Calculated properties

## In₄P₂BiSb [P3m1, no. 156]
DFT-HSE06 results
theoretical E_gap: 0.00 eV

## ZrTi₂GeO₈ [I4̄, no. 82], in the Hf₂ZrGeO₈ lattice
PBEsol0 results
theoretical E_gap: 4.60 eV

## ordered SnS₀.₅Se₁.₅ [C2/m, no. 12]
M06-SX results
theoretical E_gap: 1.19 eV

## Ga₂Si₂O₇ [C2/m, no. 12], in the Al₂Si₂O₇ lattice
sX-LDA results
theoretical E_gap: 6.11 eV

## CdZn3Se3Te [Cm]
DFT-HSE06 results
theoretical E_gap: 1.29 eV

## WCu [Pmmn]
DFT-HSE06 results
theoretical E_gap: 0.00 eV

## InAlS₃ [R3c, no. 161], uniaxial [0001] strain of -4.5%
DFT-PBEsol results
theoretical E_gap: 1.66 eV

## Ba3In2O5Se [P4/mmm]
WC results
theoretical E_gap: 0.29 eV

## ordered Cd₀.₇₅Zn₀.₂₅S₀.₁₂₅Se₀.₈₇₅ [P3m1, no. 156], (0001) in-plane biaxial strain of +1.5%
HISS results
theoretical E_gap: 2.08 eV

## LiAg₂Al₃Te₆ [P31m, no. 157]
DFT-r2SCAN results
theoretical E_gap: 0.50 eV

## MgZnCd₅Te₇ [Cm, no. 8], at a pressure of 2 GPa
HSE12 results
theoretical E_gap: 2.24 eV

## zinc blende Si₀.₅Ge₀.₅ [F4̄3m, no. 216], at a pressure of 4.5 GPa
PBE0-1/3 results
theoretical E_gap: 2.14 eV
experimental value: Si0.5Ge0.5 (alloy, amorphous): optical gap 1.45 eV (film, hydrogenated a-Si,Ge:H, about 50 at.% Ge, glow discharge, Tauc plot)

## 1T-SnSe₂, [112̄0], [11̄00] shear strain component = +1.5%
r²SCAN+D3(BJ) results
theoretical E_gap: 0.85 eV
experimental value: unstrained SnSe2 (1T layered hexagonal (trigonal), P-3m1): band gap 1.0 eV (optical absorption)

## Hf₂GeS₄Se₂ [Cm, no. 8], uniaxial [010] strain of -1%
B3LYP results
theoretical E_gap: 1.33 eV

## Li₃Ta₂NbO₉ [Cmmm, no. 65]
DFT-HSE06 results
theoretical E_gap: 3.51 eV

## orthorhombic WP, (010) in-plane biaxial strain of -2%
DFT-HSE06 results
theoretical E_gap: 0.00 eV
experimental value: unstrained WP (B31, Pnma): band gap 0 eV (a metal, no gap)

## ordered Ge₀.₇₅Sn₀.₂₅ [P3m1, no. 156]
DFT-HSE06 results
theoretical E_gap: 0.00 eV

## Pb2SSe [R-3m]
HISS+SOC results
theoretical E_gap: 0.24 eV
experimental value: PbS0.5Se0.5 (alloy, Fm-3m): band gap 0.33 eV (300 K)

## CsRbLi2Se2 [P4mm]
DFT-HSE06 results
theoretical E_gap: 3.40 eV

## ordered Mg₀.₈Zn₀.₂O [R3̄m, no. 166], +1.6% equibiaxial strain in (0001), other strain components zero
DFT-HSE06 results
theoretical E_gap: 5.08 eV

## K₄CdP₂ [R3̄m, no. 166], in the K₄CdAs₂ lattice
HSE06@PBE results
theoretical E_gap: 1.36 eV

## SrGa2Te4 [I422]
DFT-HSE06 results
theoretical E_gap: 1.05 eV
experimental value: SrGa2Te4 (I4/mcm): band gap 0.93 eV (powder, 295 K, diffuse reflectance)

## TaNiGa [P6̄m2, no. 187]
DFT-r2SCAN results
theoretical E_gap: 0.00 eV

## ordered Mg₀.₄Zn₀.₆S₀.₂Te₀.₈ [R3m, no. 160], +1.5% equibiaxial strain in (112̄0), other strain components zero
DFT-HSE06 results
theoretical E_gap: 1.97 eV